Computed values

Mo2WN3 (P-3m1) by DFT-LDA => density of states within about 0.4 eV of the Fermi level 0.454 states/eV per atom
α-quartz GeO2 by HSE06 hybrid DFT => calculated band gap 5.3 eV; vs lab value: band gap = 6.6 eV (hexagonal, quartz type)
Al3Ga4InN8 (Cm), +3% uniaxial strain parallel to [001] by SevenNet-0 (machine-learned potential) => volume 12 Å³/atom
Co6WTa (P-6m2) by DFT (PBE) (remark: doubtful) => net moment 0.2 μB/atom
TiN, [110]–[001] shear strain: +1.8% by PET-OMAD-S (machine-learned potential) (remark: without LO-TO splitting) => top optical phonon 536 cm-1
Al2SbCl (R-3m) by DFT (PBEsol) => energy of formation -0.1 eV/atom
K2AgBr3 (P-3m1), on the lattice of K2AgCl3 by r2SCAN meta-GGA => calculated smallest direct gap 3.401 eV
α-AlLiO2, +2.4% uniaxial strain parallel to [1-100] by HSE06@PBE => calculated band gap 7.7 eV
Al2GaScN4 (Pm), under biaxial strain of +1.5% in the (010) plane by HSE06 hybrid DFT => calculated smallest direct gap 4.500 eV
Zr2CN (C2/m), ε = -2.4% along [010], all other strain components zero by MACE-MPA-0 (machine-learned potential) => energy relative to the unstrained cell 10.29 meV/atom, uniaxial stress, positive in tension -10.89 GPa
rutile-type SiO2, [001]–[100] shear strain: +1.2% by DFT (PBEsol) => mean electronic relative permittivity 3.511; vs lab value: unstrained SiO2 (α-quartz, P3121): electronic permittivity = 2.4
TaVCSi (R3m), under biaxial strain of +2.4% in the (0001) plane by DFT (PBE) => density of states within about 0.2 eV of the Fermi level 0.841 states/eV per atom, mean Fermi velocity 3.566 10⁵ m/s, energy relative to the unstrained cell 9.657 meV/atom, mean in-plane stress, positive in tension 5.162 GPa
LaO (Fm-3m), constrained to the CeO lattice by revPBE => density of states within about 0.2 eV of the Fermi level 0.372 states/eV per atom, mean Fermi velocity 9.217 10⁵ m/s
In6P5As (P3m1) by PET-OMat-S (machine-learned potential) => elastic constant C44 25.73 GPa, Poisson's ratio (Hill average) 0.270, Vickers hardness (empirical estimate) 4.535 GPa, longitudinal speed of sound in a polycrystal 4.499 km/s, transverse speed of sound in a polycrystal 2.524 km/s, elastic Debye temperature 278.9 K
In2Al3As5 (C2) by HSE06@PBE => calculated band gap 1.5 eV
WSSe (R3m), 3 GPa by PET-MAD-S 1.6+D3(BJ) (machine-learned potential) => volume 18 Å³/atom
SnSiGe2 (P3m1), -2% biaxial strain in the (0001) plane by rSCAN => density of states within about 0.2 eV of the Fermi level 0.072 states/eV per atom
Bi2SSeTe (P2/m) by PBE+D3(BJ) => energy relative to the R3m order with 100% unlike pairs 2.454 meV/atom
NiCo2Ir (P4/mmm), 16 GPa by MACE-MPA-0 (machine-learned potential) (remark: without LO-TO splitting) => top optical phonon 264 cm-1
B2 AuMg (Pm-3m) by r2SCAN meta-GGA => elastic constant C44 56.31 GPa, Poisson's ratio (Hill average) 0.339, longitudinal speed of sound in a polycrystal 3.601 km/s, transverse speed of sound in a polycrystal 1.777 km/s, elastic Debye temperature 228.7 K
Pd3Pb2As (R-3m) by PET-MAD-S 1.6 (machine-learned potential) => bulk modulus 102 GPa
Bi5AsSe3Te3 (P3m1) by PBE+D3(BJ) => volume 30 Å³/atom
AlGaIn2O6 (P-6m2), +2.4% uniaxial strain parallel to [0001] by HSE06@PBE => calculated band gap 3.4 eV
h-MgO, under biaxial strain of -1.6% in the (11-20) plane by DFT (PBE) (remark: without LO-TO splitting) => top optical phonon 559 cm-1; vs lab value: unstrained MgO (rocksalt, Fm-3m): highest zone-centre phonon = 396.5 cm⁻¹ (single crystal, 295 K, infrared reflectance)